Nb₆WPd (I4/mmm); r²SCAN; theoretical band gap 0.0 eV
ordered Mg₀.₂₅Cd₀.₂₅Zn₀.₅Se (I-42m); M05-2X; theoretical band gap 4.7 eV
Ca₃Mn₂CoRu₃As₆ (F222), in the Ca₃Mn₂CoRu₃P₆ lattice; GGA-PBEsol; theoretical band gap 0.0 eV
Hf2TiSiO8 (Cmm2), -1% biaxial strain in the (001) plane; HSE; theoretical band gap 3.8 eV
Ti₃MoSi₄ (Pm), (001) biaxial strain, ε_∥ = -4.5%, ε_⊥ = 0; r²SCAN; theoretical band gap 0.0 eV
Ta₄Ru₅Ag (C2/m); HISS; theoretical band gap 0.0 eV
Al3GeN (Pm-3m), at 12 GPa; MS-B86bl; theoretical band gap 0.0 eV
C2N2S2Se (Pnma), at 1 GPa; r2SCAN+D3(BJ); theoretical band gap 2.3 eV
In₂Al₂NAs₃ (Amm2); HSE; theoretical band gap 0.0 eV
Ca₂SO (Pmma); WC; theoretical band gap 0.8 eV
In₅GaAs₄Sb₂ (P3m1); HISS; theoretical band gap 0.0 eV
Hg₂Cd₄S₃Se₃ (P3m1), (0001) in-plane biaxial strain of +0.8%; r²SCAN; theoretical band gap 0.4 eV
Sb₂InSn (P4/mmm); HISS; theoretical band gap 0.0 eV
Ti3O (R32), at 2 GPa; GGA-PBEsol; theoretical band gap 0.0 eV
MnRh₂Cd₄ (P4/mmm), in the MnRh₂Ga₄ lattice; GGA-PBEsol; theoretical band gap 0.0 eV
AgAlSe₂ (silver aluminum selenide) (Fdd2); HSE; theoretical band gap 2.3 eV; vs lab value: AgAlSe2 (I-42d): band gap 2.55 eV